DFT results

HfMnCo2 [#225] / r2SCAN / rigidity modulus 81.9 GPa / elastic modulus (E) 211 GPa
LiSrSb [Pnma] / HSE06 / theoretical minimum vertical gap between the valence and conduction bands 1.20 eV
ZrNi2Ge2 [#139] / r2SCAN / net spin moment 0.0 Bohr magnetons per atom
K3Bi3O8 [#147] / r²SCAN+D3 / net spin moment 0.0 Bohr magnetons per atom
Co4Be3Si [#229] / r2SCAN / net spin moment 0.0 Bohr magnetons per atom
cesium thorate [#12] / HSE06 / theoretical minimum vertical gap between the valence and conduction bands 4.42 eV
potassium fluorochromate [#9] / HSE06 / theoretical E_gap 4.2 eV
KFe2F6 [#163] / r²SCAN+U (remark: the magnetic order is undecided) / largest local moment 4.08 Bohr magnetons / spontaneous magnetization 0.00 T / energy by which FM order is favored over the best competing order -1 meV per magnetic atom
FeMoO3 [#2] / r²SCAN+U / net spin moment 0.0 Bohr magnetons per atom
γ-InSe [R3m] / r2SCAN / electronic contribution to the dielectric constant from r2SCAN 6.71 [experiment: electronic permittivity = 7.4 (in the basal plane)]
Th2IrN2 [#139] / r2SCAN / ΔHf -1.1 eV per atom
CoCrO3 [#161] / r²SCAN+rVV10 / largest local moment 2.34 Bohr magnetons / spontaneous magnetization 0.78 T